First-principles data

zinc-blende gallium phosphide (F-43m) was studied in AM05 (remark: doubtful: it includes the strain energy of another functional's geometry), where its ΔE relative to R-3m equals -127.2 meV atom⁻¹.
Within GW (G0W0 from PBE), wurtzite aluminum antimonide (+0.75% (0001) biaxial strain) is found to have a theoretical lowest direct band-gap energy E_dir of 1.585 eV. Experimentally, unstrained AlSb (F-43m) has a smallest direct gap of 2.22 eV (300 K, optical).
Hf1 Pt1 S2 Se2 (P3m1) (uniaxial [1-100] strain of +2%) was studied in r²SCAN+D3(BJ), where its theoretical electronic band gap equals 0.73 eV.
Within DFT (LDA), Li3Ag (Fm-3m) is found to have an elastic stiffness c44 of 23.55 GPa and a Voigt-Reuss-Hill Poisson ratio ν_VRH of 0.379.
Within DFT (PBE), Al2 Bi1 Ga1 Sb4 (P-4m2) is found to have an E_form of -0.02 eV/atom.
Within LAK, Hf2 O8 Si1 Sn1 (I-4m2) (-3% (110) biaxial strain) is found to have an effective mass of electrons of 0.59 m_0.
Co3 Fe1 Mn1 Ni3 (P-4m2) (-2% (001) biaxial strain) was studied in DFT (r2SCAN), where its lattice constant a equals 3.436 Å, its c lattice constant equals 7.457 Å, its density equals 8.744 g/cc, its mean nearest-neighbour (NN) spacing equals 2.430 Å, its shortest bond length from Co to its first coordination sphere equals 2.430 Å and its d_max from Co to its first coordination shell equals 2.559 Å.
Al1 Ga3 N4 (Cm) (Cm ordering, 42% unlike pairs) was studied in GFN1-xTB (tight binding), where its volume equals 12.8 Å³ per atom.
Within DFT (PBEsol), Al1 In1 S3 (C2/m) is found to have a hole effective mass (harmonic mean over directions) of 0.335 m_0.
Within r²SCAN+rVV10, Bi1 Fe6 Ga1 (P-6m2) is found to have a D(E) averaged from about 0.2 eV below to about 0.2 eV above EF of 0.532 states/eV per atom, a spin polarization ratio near the Fermi energy of -38.03 % and a maximum site-projected spin moment of 2.746 μB.
Within DFT (PBEsol), CoNi4Si10 (C2/m) (-0.5% biaxial strain in the (001) plane) is found to have a theoretical electronic band gap of 0.00 eV.
Within DFT (r2SCAN), Sr3V2O8 (strontium orthovanadate) (R-3m) (uniaxial [0001] strain of +1.2%) is found to have a lowest optical phonon frequency at Γ (imaginary shown as negative) of -65.16 cm⁻¹, a ⟨ε∞⟩ of 3.586, a long-wavelength index of refraction (isotropic average) of 1.894 and a birefringence (ne − no) of 0.012.
Ni1 Pd2 Pt5 Si8 (Pm) was studied in DFT (r2SCAN), where its D(E) averaged from about 0.4 eV below to about 0.4 eV above EF equals 0.263 states/eV per atom.
S3 Se3 Sn2 Ti1 (P3m1) was studied in HSEsol (remark: doubtful: the step to a band edge, which was taken from another method's bands, may not hold here), where its theoretical electronic band gap equals 0.86 eV.
Ge1 O8 Si1 Sn2 (Pmmm) was studied in DFT (PBEsol), where its d_max from O to its first coordination shell equals 2.065 Å.
Within PBE+D3(BJ), Pt1 S2 Se2 Ti1 (P2/m) (in the unit cell of HfPtS2Se2) (remark: doubtful: the gap is so narrow that the bands may be crossed or inverted) is found to have a theoretical electronic band gap of 0.13 eV.
Within DFT (r2SCAN), Ba2YCu3O8 (P4/mmm) (+2% biaxial strain in the (001) plane) is found to have a D(E) averaged from about 0.4 eV below to about 0.4 eV above EF of 0.475 states/eV per atom, a strain energy of 9.319 meV atom⁻¹ and a mean in-plane stress σ∥ (positive = tensile) of 6.266 GPa.
Mn1 Na2 Sb2 Zn1 (P-4m2) was studied in DFT (PBE), where its effective mass of electrons equals 0.22 m_0.
Y2AlSi2 (Immm) (+1.5% uniaxial strain along [010]) was studied in DFT (PBEsol), where its volume equals 20.0 Å³ per atom. As measured, unstrained Y2AlSi2 (Immm) has a volume of 20.17 Å³/atom (diffraction).
Within DFT (PBEsol), Ir1 Ni1 Ru2 (P-6m2) is found to have a volume of 12.9 Å³ per atom.
Al2 N1 P1 (R3m) (-3% (0001) biaxial strain) was studied in DFT (PBEsol), where its volume equals 14.3 Å³ per atom.
Ge3 Si5 (Cm) (uniaxial [100] strain of -0.75%) was studied in DFT (PBEsol), where its volume equals 20.9 Å³ per atom.
Hf3 Se8 Ta2 Te2 (P3m1) was studied in PBE+D3(BJ), where its volume equals 23.6 Å³ per atom.
Ag2 Ni1 O7 P2 (C2/c) was studied in DFT (r2SCAN), where its net magnetization equals 0.17 Bohr magnetons per atom.